Calculated properties

compound, symmetry, system, functional, remark, result, experimental value
rock salt LaS, Fm-3m, -, GGA-PBE, -, lattice constant a 5.878 Å; density 5.593 g/cm³; mean distance to the nearest neighbour 2.939 Å, "a = 5.857 Å (rocksalt, powder XRD), density 5.61 g/cm³ (x-ray)"
orthorhombic InGaN2, Pmn2_1, ε_biax = -2% in the (001) plane, PET-OMat-S (machine-learned potential), -, volume 13.4 Å³/atom, -
Fe3N, P6322, -2% biaxial strain in the (11-20) plane, GGA-PBEsol, -, volume 9.5 Å³/atom, unstrained Fe3N (P6322): volume 10.58 Å³/atom (diffraction)
monoclinic Sc6GaN7, C2/m, -, r2SCAN+rVV10, -, calculated band gap 0.64 eV, -
orthorhombic W3MoSi8, Cmmm, ε_biax = +1% in the (100) plane, PET-MAD-S 1.6 (machine-learned potential), -, volume 13.5 Å³/atom, -
CoNiSi4, R-3m, -, GGA-PBE, -, volume 13.0 Å³/atom, -
tetragonal GaAlP2, P-4m2, ε_biax = -0.8% in the (100) plane, r2SCAN+D3(BJ), doubtful, electron effective mass 0.31 m_e, -
orthorhombic WMoRu5Ir, Amm2, +3.6% shear deformation between [100] and [001], MS2, -, density of states within about 0.2 eV of the Fermi level 0.793 states/eV per atom; energy relative to the unstrained cell 11.18 meV/atom; shear stress 7.112 GPa, -
orthorhombic WMo3Te8, Pmm2, ε_biax = +0.8% in the (010) plane, LDA, doubtful, electron effective mass 0.52 m_e, -
TlAlH4, I-4m2, -, HSE06@PBE, -, calculated smallest direct gap 4.443 eV, -
trigonal Hf3S3Te2Se, P31m, uniaxial strain ∥ [11-20]: -2%, PBE+D3(BJ), -, mean transverse strain 0.368 %, -
trigonal Hf2VN3, P-3m1, ε_biax = +2.4% in the (11-20) plane, MACE-MPA-0 (machine-learned potential), -, volume 11.0 Å³/atom, -